Computed values

PET-OMat-S (machine-learned potential) gives IrNiCu in P3m1 an elastic tensor component C44 of 76.65 GPa, a ν_VRH of 0.303, a polycrystalline longitudinal sound velocity of 4.979 km/s, a S-wave velocity of the polycrystalline material of 2.644 km/s and a ΘD (elastic) of 377.1 K.
PBE predicts that RuNi2 in Fm-3m has a density of 8.145 g/cc, a mean distance to the closest neighbouring atom of 2.436 angstrom, an a of 5.627 angstrom and a ⟨dNN⟩ (Ni site, 4-fold coordination) of 2.436 angstrom.
In the lab, TiO2 (anatase, I41/amd) at ambient pressure shows a highest zone-centre phonon of 639 cm⁻¹ (powder, Raman). PBE gives anatase titanium dioxide (under 8 GPa pressure) (remark: without LO-TO splitting) a top zone-centre optical mode of 632 cm-1.
AM05 gives Mg2CdZnO4 in P4/mmm a lowest optical-branch frequency at the BZ center (negative for an imaginary mode) of 106.9 cm-1.
PBE predicts that cubic cesium lead bromide has an electron effective mass of 0.22 m0.
revPBE gives GeSi5 in Imm2 (+3% uniaxial strain along [001]) (remark: without LO-TO splitting) a top zone-centre optical mode of 480 cm-1.
PBE gives rock-salt SnSe in Fm-3m (-1.2% biaxial strain in the (110) plane) an E_strain of 2.473 meV per atom and a half-trace of the in-plane stress tensor (compression negative) of -1.189 GPa.
r2SCAN+rVV10 gives Sc2Hf2O5Se2 in I4/mmm (under 4 GPa pressure) a calculated bandgap of 1.73 eV.
PBEsol predicts that InB3Al2N6 in Cm has an electron effective mass of 0.42 m0.
HSE06@PBE gives Zn2SSe in Cm ([001]–[010] shear strain: +1.8%) a calculated bandgap of 2.76 eV.
LAK gives B1 germanium carbide (under biaxial strain of +3% in the (001) plane) a N(E) within ~0.2 eV of EF of 0.408 states/eV per atom, a ⟨vF⟩ of 6.759 10⁵ m/s, an E_strain of 15.38 meV per atom and a half-trace of the in-plane stress tensor (compression negative) of 8.260 GPa.
PBE predicts that Cd2Sc2AlGaO8 in Pm (at the lattice parameters of Mg2Sc2AlGaO8) (remark: doubtful) has an orientationally averaged effective hole mass (harmonic average) of 2.643 m0.
PBE gives Ta3Nb2VN6 in Pm (under biaxial strain of -3% in the (100) plane) an average volume per atom of 10.2 A^3/atom.
r²SCAN gives SnHgSeTe in Pmm2 (+3% uniaxial strain along [010]) (remark: doubtful) a min. Se–1NN distance of 2.725 angstrom.
r2SCAN+rVV10 gives NbW2MoSe8 in P3m1 (remark: doubtful: it includes the strain energy of another functional's geometry) a formation energy per atom of -0.71 eV atom⁻¹.
r²SCAN predicts that Hf2Ti2VN5 in C2/m (under biaxial strain of +2% in the (001) plane) has an average volume per atom of 10.6 A^3/atom.
PET-OMAD-S (machine-learned potential) predicts that Ga3B2Sb5 in R3m has an average volume per atom of 23.9 A^3/atom.
PBE gives Al5InN6 in P31m (under biaxial strain of -3% in the (0001) plane) a lattice strain Δd/d0 of the (0001) planes of 1.599 %.
As measured, Co2SiO4 (Pnma) has an ordered moment of 3.35 μB (single crystal, for Co, 2.5 K, Co2 (4c) site, neutron diffraction). PBE predicts that cobalt orthosilicate in Fd-3m has a N(E) within ~0.4 eV of EF of 0.577 states/eV per atom, a spin polarization ratio near the Fermi energy of -99.53 % and a largest local spin magnetic moment μ_spin of 2.552 Bohr magnetons.
PET-OMAD-S (machine-learned potential) predicts that InGaAl2N4 in I-4 (at 7.5 GPa) has an average volume per atom of 11.4 A^3/atom.
PET-MAD-S 1.6 (machine-learned potential) gives Ni6MgAlC2 in P4/mmm (at 15 GPa) an average volume per atom of 9.9 A^3/atom.
PBE predicts that Rb3NbSe4 in I-42m has a formation energy per atom of -1.06 eV atom⁻¹.
PET-OMat-S (machine-learned potential) gives Ta2WCrN2 in P4mm an elastic tensor component C44 of 127.9 GPa, a ν_VRH of 0.278, a polycrystalline longitudinal sound velocity of 5.998 km/s, a S-wave velocity of the polycrystalline material of 3.324 km/s and a ΘD (elastic) of 482.7 K.
PBEsol predicts that Sn2SSe in R-3m (-1% biaxial strain in the (11-20) plane) has an E_strain of 1.567 meV per atom and a half-trace of the in-plane stress tensor (compression negative) of -0.963 GPa.
PBEsol gives ε-iron monosilicide (under biaxial strain of -0.8% in the (001) plane) a lowest optical-branch frequency at the BZ center (negative for an imaginary mode) of 212.5 cm-1.
RPBE predicts that a nanosheet of GeBiSbTe4 (both in-plane lattice constants changed by +4.8%) (remark: doubtful) has a work function Φ of 5.49 eV.
RPBE gives CsCl-type iron monoaluminide a magnetic moment of 0.36 μB/atom.
GLLB-SC gives MoSBr in F-43m a calculated bandgap of 1.56 eV.
PBEsol predicts that Y2Al5In in I4/mmm (remark: doubtful: it includes the strain energy of another functional's geometry) has a formation energy per atom of -0.43 eV atom⁻¹.
PET-MAD-S 1.6 (machine-learned potential) gives CuGaW2O8 in P2 (-3.6% uniaxial strain along [001]) an average volume per atom of 10.6 A^3/atom.
MACE-MPA-0 (machine-learned potential) gives CoRuGeSi in Pmn21 a lowest optical-branch frequency at the BZ center (negative for an imaginary mode) of 100.0 cm-1.
MACE-MPA-0 (machine-learned potential) gives K5Sr2As3 in I4/mmm an elastic tensor component C44 of 9.98 GPa, a ν_VRH of 0.255, a polycrystalline longitudinal sound velocity of 3.419 km/s, a S-wave velocity of the polycrystalline material of 1.960 km/s and a ΘD (elastic) of 196.6 K.